Calculated properties

layered LiCoO2 (space group R-3m), -1% biaxial strain in the (10-10) plane by GGA-PBEsol -> lattice parameter a 2.819 Å, c 13.68 Å, mass density 5.218 g/cm³, mean NN distance 1.941 Å, distance from cobalt to the closest atom in its first coordination shell 1.901 Å, maximum first-shell Co–neighbour separation r_max 1.910 Å [experimental value: unstrained LiCoO2 (R-3m): a = 2.816, c = 14.08 Å (powder X-ray diffraction); unstrained LiCoO2 (layered rhombohedral, R-3m): density = 5.05 g/cm³]
cubic rhenium trioxide, pressurized to 10 GPa by GGA-PBEsol -> lattice parameter a 3.703 Å, mass density 7.660 g/cm³, mean NN distance 1.851 Å, distance from rhenium to the closest atom in its first coordination shell 1.851 Å, maximum first-shell Re–neighbour separation r_max 1.851 Å, dilatation ΔV/V -3.496 % [experimental value: ReO3 (Pm-3m) at ambient pressure: density = 7.4 g/cm³; ReO3 (simple cubic, Pm-3m) at ambient pressure: a = 3.734 Å]
TaRhCo2 (space group P4/mmm) by GGA-PBEsol -> lattice parameter a 3.704 Å, c 3.648 Å, mass density 13.33 g/cm³, mean NN distance 2.599 Å
cubic BAs (space group F-43m), at 10 GPa by GGA-PBEsol -> lattice parameter a 4.682 Å, mass density 5.548 g/cm³, mean NN distance 2.027 Å, distance from arsenic to the closest atom in its first coordination shell 2.027 Å, maximum first-shell As–neighbour separation r_max 2.027 Å, dilatation ΔV/V -6.051 % [experimental value: BAs (F-43m) at ambient pressure: a = 4.777 Å, density = 5.22 g/cm³]
L10 AuCu (space group P4/mmm), at 6 GPa by GGA-PBEsol -> lattice parameter a 2.798 Å, c 3.517 Å, mass density 15.71 g/cm³, mean NN distance 2.647 Å, distance from gold to the closest atom in its first coordination shell 2.647 Å, maximum first-shell Au–neighbour separation r_max 2.798 Å [experimental value: AuCu (tetra-auricupride, P4/mmm) at ambient pressure: density = 15.03 g/cm³; AuCu (P4/mmm) at ambient pressure: a = 2.8, c = 3.67 Å (diffraction)]
HgZnS2 (space group P3m1) by GGA-PBEsol -> lattice parameter a 3.943 Å, c 6.574 Å, mass density 6.192 g/cm³, mean NN distance 2.375 Å
Ti2VCN2 (space group I4/mmm) by GGA-PBEsol -> lattice parameter a 2.945 Å, c 12.64 Å, mass density 5.656 g/cm³, mean NN distance 2.070 Å
CaCN2 (calcium cyanamide) (space group R-3m) by r²SCAN -> lattice parameter a 3.689 Å, c 14.83 Å, mass density 2.284 g/cm³, mean NN distance 1.539 Å [experimental value: a = 3.701, c = 14.714 Å (diffraction), density = 2.29 g/cm³ (hexagonal, 298 K)]
rocksalt lanthanum antimonide by GGA-PBEsol -> lattice parameter a 6.453 Å, mass density 6.444 g/cm³, mean NN distance 3.226 Å [experimental value: a = 6.488 Å (NaCl type)]
Cu (space group Fm-3m), at 6 GPa by GGA-PBEsol -> lattice parameter a 3.528 Å, mass density 9.609 g/cm³, mean NN distance 2.495 Å, distance from copper to the closest atom in its first coordination shell 2.495 Å, maximum first-shell Cu–neighbour separation r_max 2.495 Å, dilatation ΔV/V -3.309 % [experimental value: Cu (Fm-3m) at ambient pressure: a = 3.6 Å; Cu (cubic, Fm-3m) at ambient pressure: density = 8.96 g/cm³ (298 K)]
B2 ScCd (space group Pm-3m) by GGA-PBEsol -> lattice parameter a 3.486 Å, mass density 6.171 g/cm³, mean NN distance 3.019 Å, average distance between Cd and its 8 nearest neighbours 3.019 Å [experimental value: a = 3.513 Å (CsCl type, 298 K)]
HfSiC2 (space group P-4m2) by GGA-PBEsol -> lattice parameter a 3.285 Å, c 4.793 Å, mass density 7.405 g/cm³, mean NN distance 1.989 Å, distance from carbon to the closest atom in its first coordination shell 1.941 Å, maximum first-shell C–neighbour separation r_max 2.133 Å